Within r2SCAN+rVV10, Cd2ZnTe3 [Cc] is found to have a calculated direct band gap of 1.34 eV.
Within r2SCAN, TeBr2F2 [Fmm2, No. 42] is found to have an enthalpy of formation of -1.22 eV atom⁻¹.
RbTlCr2O8 [C2/m, No. 12] was studied in DD-r2SCANH with spin-orbit coupling, where its calculated energy band gap equals 4.44 eV.
LiCa4B3N6 [Im-3m, No. 229] was studied in HSE06, where its calculated energy band gap equals 3.37 eV.
Within r2SCAN+rVV10, harmonic, LiAlSn2As4 [I-4, No. 82] is found to have a r2SCAN-calculated lowest optical vibrational frequency at Γ (minus sign for imaginary modes) of 68 cm^-1, a highest zone-centre mode frequency from r²SCAN, neglecting LO–TO splitting of 431 cm^-1, a lowest r2SCAN vibrational frequency among modes that double the unit cell (negative for an imaginary mode) of 42 cm^-1, a r2SCAN most negative phonon frequency (0 if no imaginary modes) of 0 cm^-1, an upper limit of the r2SCAN phonon spectrum of 435 cm^-1 and a r2SCAN phonon frequency averaged over all modes of 200 cm^-1.
Within r2SCAN+rVV10, NbOBr2 [Cm, No. 8] is found to have an enthalpy of formation of -1.77 eV atom⁻¹.
Within r2SCAN, K2Ta2WO9 [Cm, No. 8] is found to have an enthalpy of formation of -2.74 eV atom⁻¹.
GaAsP2O8 [P1, No. 1] was studied in the Bethe-Salpeter equation (on r2SCAN's bands), where its S_1 exciton binding energy (BSE) equals 1.309 eV, its first bright exciton energy above S_1 equals 0.000 meV, its energy of the first non-dark singlet exciton relative to the lowest singlet equals 0.000 meV, its total oscillator strength density of the lowest-lying bright exciton equals 0.22 per nm³, its lowest bright exciton oscillator strength for optimally polarised light equals 0.7 per nm³ and its exciton singlet–triplet splitting equals 1166.2 meV.
Within r2SCAN, Re3BeAlSi4 [P1, No. 1] is found to have a cell volume per atom of 12.7 Å³/atom.
Within r2SCAN, RhOF [F-43m, No. 216] is found to have a magnetic moment of 0.00 μB/atom.
Within r2SCAN, Na4Ca(CN2)3 [Im-3m] is found to have a ρ of 2.25 g/cm3 and an energy of cohesion of 4.87 eV atom⁻¹.
Within r2SCAN, TbAg2Si2 [I4/mmm, No. 139] is found to have a ρ of 7.79 g/cm3, an energy above the lowest-energy combination of other phases of -12 meV/atom and a DOS at the Fermi level of 0.19 per eV per atom.
Nb2GeB2 [P-6m2, No. 187] was studied in phonons alone in r2SCAN, at 300 K, where its r2SCAN electron mean free path at 300 K equals 8.1 nm.
KSbS2 [C2/c, No. 15] was studied in HSE06 with spin-orbit coupling, where its calculated energy band gap equals 2.13 eV. In the lab, it shows a band gap of 1.67 eV (polycrystal, 300 K, database entry flagged as not calculated).
BaAl2O4 [I-4, No. 82] was studied in r2SCAN (remark: without LO-TO splitting), where its highest Γ-point phonon frequency equals 872 cm^-1.
LaCCl [C2/m, No. 12] was studied in r2SCAN, where its magnetic moment equals 0.00 μB/atom.
LuTiNbO6 [P1, No. 1] was studied in HSE06, where its magnetic moment equals 0.00 μB/atom.
Within r2SCAN, TlCa6Cl13 [R-3, No. 148] is found to have a calculated direct band gap of 5.06 eV.
MgIn2Te4 [P-42m] was studied in rev-vdW-DF2, where its cell volume per atom equals 35.5 Å³/atom.
ABW-type RbAlSiO4 was studied in r2SCAN (remark: without LO-TO splitting), where its highest Γ-point phonon frequency equals 1131 cm^-1.
IrGaGe [F-43m, No. 216] was studied in r2SCAN, where its cell volume per atom equals 17.1 Å³/atom.
Na4Li14Cu22Sb5 [P-3m1] was studied in a learned potential, on a structure that the potential relaxed and DFT didn't, where its MLIP-relaxed volume (no DFT relaxation) equals 15.90 Å³/atom, its formation energy from a machine-learning potential on its own relaxed structure without DFT relaxation equals -0.271 eV atom⁻¹ and its MLP-predicted formation energy with respect to competing phases for a structure relaxed by the MLP only, without DFT equals 53 meV/atom.
Zr8P7 [Fm-3m] was studied in r2SCAN, where its enthalpy of formation equals -1.41 eV atom⁻¹.
SrMgSbH [P3m1, No. 156] was studied in r2SCAN, where its magnetic moment equals 0.00 μB/atom.
LiGaGeSe4 [I-4] was studied in TASK, where its calculated difference between the minimum direct gap and the fundamental gap with the TASK functional equals 0.27 eV.
LiIO2F2 [Cmcm] was studied in HSE06, where its calculated direct band gap equals 5.89 eV.
Within r2SCAN, Sr3PbN [Pm-3m, No. 221] is found to have a calculated energy band gap of 0.00 eV.
Rb2CuHCl6 [I4/mmm] was studied in HSE06, where its calculated energy band gap equals 1.81 eV.
LiZn4N3 [R-3m, No. 166] was studied in r2SCAN, where its enthalpy of formation equals -0.11 eV atom⁻¹.
Ho2Sb5 [P21/m] was studied in r2SCAN+rVV10 (remark: 4f levels left out), where its calculated energy band gap equals 0.00 eV.
TaMoB2 [Amm2] was studied in r2SCAN, where its cell volume per atom equals 10.8 Å³/atom.
Within r2SCAN+rVV10, NbSeS [P63mc, No. 186] is found to have a photon-energy span of the optically clear window above the lowest-lying plasmon mode of 0.54 eV, a width of the energy window where the principal components of Re ε differ in sign of 0.07 eV, a C* value in CIELAB colour space of 6, a lightness L* of 64, a CIE a* of 1 and a b* (yellowness/blueness) of -6.